{"formula": "ordered Sr₀.₅Ca₀.₅Te₂", "sg": "P4/nbm, No. 125", "xc": "HSE06", "a-axis lattice constant [angstrom]": 6.939, "cell parameter along the c axis [angstrom]": 8.246, "mass density [g/cm³]": 5.337, "average nearest-neighbor distance [angstrom]": 2.975}
{"formula": "AlB2-type chromium diboride", "case": "under uniaxial strain of +0.5% in the [0001] direction", "xc": "PBEsol", "a-axis lattice constant [angstrom]": 2.985, "cell parameter along the c axis [angstrom]": 2.899, "mass density [g/cm³]": 5.465, "average nearest-neighbor distance [angstrom]": 1.899, "distance from boron to the closest atom in its first coordination shell [angstrom]": 1.723, "distance from B to its farthest first-shell neighbor [angstrom]": 1.723, "expt.": "unstrained CrB2 (P6/mmm): density 5.2 g/cm³; unstrained CrB2 (θ, AlB2 type, P6/mmm): a = 2.969, c = 3.066 Å"}
{"formula": "MgBeSnPbAs4", "sg": "C2", "case": "I-4 order", "xc": "PBEsol", "a-axis lattice constant [angstrom]": 8.194, "cell parameter along the b axis [angstrom]": 11.99, "cell parameter along the c axis [angstrom]": 5.800, "mass density [g/cm³]": 5.423, "average nearest-neighbor distance [angstrom]": 2.411}
{"formula": "Fe₆GeO₈", "sg": "Fm-3m, No. 225", "case": "6 GPa", "xc": "r²SCAN", "a-axis lattice constant [angstrom]": 8.859, "mass density [g/cm³]": 5.118, "average nearest-neighbor distance [angstrom]": 1.880, "⟨d⟩ from the Fe site to its 4 NNs [angstrom]": 1.863}
{"formula": "TiMn₄Al", "sg": "F-43m, No. 216", "case": "-3% (111) biaxial strain", "xc": "r²SCAN", "a-axis lattice constant [angstrom]": 6.555, "mass density [g/cm³]": 6.965, "average nearest-neighbor distance [angstrom]": 2.413, "distance from manganese to the closest atom in its first coordination shell [angstrom]": 2.264, "distance from Mn to its farthest first-shell neighbor [angstrom]": 2.378, "ε_⊥ (normal to the (111) plane) [%]": 3.097}
{"formula": "C₆H₈Cl₂N₂Ni", "sg": "P2/c, No. 13", "case": "6 GPa", "xc": "r2SCAN+rVV10", "a-axis lattice constant [angstrom]": 6.291, "cell parameter along the b axis [angstrom]": 9.810, "cell parameter along the c axis [angstrom]": 6.174, "mass density [g/cm³]": 2.345, "average nearest-neighbor distance [angstrom]": 1.243, "distance from chlorine to the closest atom in its first coordination shell [angstrom]": 2.088}
{"formula": "Sc₄BiSe₃", "sg": "Pmmm, No. 47", "xc": "r²SCAN", "a-axis lattice constant [angstrom]": 3.951, "cell parameter along the b axis [angstrom]": 5.642, "cell parameter along the c axis [angstrom]": 7.960, "mass density [g/cm³]": 5.855, "average nearest-neighbor distance [angstrom]": 2.755}
{"formula": "Hf2SnS2Se4", "sg": "P3m1", "xc": "HSE06+D3", "a-axis lattice constant [angstrom]": 3.715, "cell parameter along the c axis [angstrom]": 18.75, "mass density [g/cm³]": 6.342, "average nearest-neighbor distance [angstrom]": 2.616, "distance from hafnium to the closest atom in its first coordination shell [angstrom]": 2.543, "distance from Hf to its farthest first-shell neighbor [angstrom]": 2.667}
{"formula": "V2MoO8", "sg": "Cmm2", "case": "-0.75% uniaxial strain along [100]", "xc": "r²SCAN", "a-axis lattice constant [angstrom]": 3.628, "cell parameter along the b axis [angstrom]": 19.25, "cell parameter along the c axis [angstrom]": 4.090, "mass density [g/cm³]": 3.788, "average nearest-neighbor distance [angstrom]": 1.726, "distance from molybdenum to the closest atom in its first coordination shell [angstrom]": 1.700, "expt.": "V2MoO8 (Cmm2): a = 3.62, b = 19.4, c = 4.13 Å (diffraction, on the paper's own axes)"}
{"formula": "chalcopyrite silver aluminum diselenide", "case": "under uniaxial strain of -0.8% in the [110] direction", "xc": "HSE06", "a-axis lattice constant [angstrom]": 5.980, "cell parameter along the c axis [angstrom]": 11.04, "mass density [g/cm³]": 4.929, "average nearest-neighbor distance [angstrom]": 2.462, "distance from silver to the closest atom in its first coordination shell [angstrom]": 2.665, "distance from Ag to its farthest first-shell neighbor [angstrom]": 2.669, "expt.": "unstrained AgAlSe2 (chalcopyrite, I-42d): a = 5.968, c = 10.77 Å (298 K), density 5.07 g/cm³ (X-ray)"}
{"formula": "NaCu₂VS₄", "sg": "P-42m, No. 111", "case": "under uniaxial strain of +2.4% in the [110] direction", "xc": "HSE06", "a-axis lattice constant [angstrom]": 5.478, "cell parameter along the c axis [angstrom]": 6.851, "mass density [g/cm³]": 2.661, "average nearest-neighbor distance [angstrom]": 2.281, "distance from sulfur to the closest atom in its first coordination shell [angstrom]": 2.167, "distance from S to its farthest first-shell neighbor [angstrom]": 2.323}
{"formula": "Pb₃ZrTi₂O₉", "sg": "Pm, No. 6", "case": "under uniaxial strain of +2.4% in the [001] direction", "xc": "r²SCAN", "a-axis lattice constant [angstrom]": 5.765, "cell parameter along the b axis [angstrom]": 3.976, "cell parameter along the c axis [angstrom]": 9.199, "mass density [g/cm³]": 7.811, "average nearest-neighbor distance [angstrom]": 2.026, "distance from zirconium to the closest atom in its first coordination shell [angstrom]": 2.014}